First-principles data

formula, symmetry, system, expt., method, remark, result
CoFe, #221, -2% [111] uniaxial strain, "unstrained CoFe (CuZn type, Pm-3m): saturation moment per atom 2.35 μB (0 K, ordered state)", rSCAN, -, magnetic moment 2.40 μB/atom
TaN, #194, (0001) in-plane biaxial strain of -4.5%, -, DFT-PBEsol, -, lowest optical phonon at the zone centre (negative if imaginary) 160.1 cm⁻¹
InAl5N6, Cm, "+2.4% biaxial strain in the (100) plane, other dimensions held", -, HSE06@PBE, -, calculated smallest direct gap 3.682 eV
WSSe, P-6m2, -, -, GFN1-xTB (tight binding), -, volume 17.9 Å³/atom
PtWSe2Te2, #6, -, -, vdW-DF-cx, -, formation energy -0.09 eV/atom
Ba2LaRuO6, #2, +1% [100] uniaxial strain, unstrained Ba2LaRuO6 (P-1): volume 15.59 Å³/atom (diffraction), SevenNet-0 (machine-learned potential), doubtful, volume 16.1 Å³/atom
ordered PbS0.5Te0.5, #25, -, -, GLLB-SC, -, electron effective mass 0.24 m_e
Ga3PAsSb, #156, in the In3PAsSb lattice, -, DFT-PBE, "doubtful: the k-mesh, or the interpolation on it, may be too coarse", transverse speed of sound in a polycrystal 2.215 km/s; elastic Debye temperature 229.5 K
BiF3, Fm-3m, -, "volume 12.09 Å³/atom (295 K, diffraction)", PET-MAD-S 1.6 (machine-learned potential), -, volume 11.6 Å³/atom
TiMoCo2Si2, #26, -, -, DFT-PBEsol, -, lattice constant a 3.587 Å; lattice constant b 6.859 Å; lattice constant c 6.025 Å; density 7.121 g/cm³; mean distance to the nearest neighbour 2.344 Å
Pb2SSe, R-3m, -, "PbS0.5Se0.5 (alloy, Fm-3m): band gap 0.33 eV (300 K)", LAK, -, calculated band gap 0.93 eV
ordered Ge0.25Sn0.75O2, #115, -, -, SevenNet-0 (machine-learned potential), -, volume 13.4 Å³/atom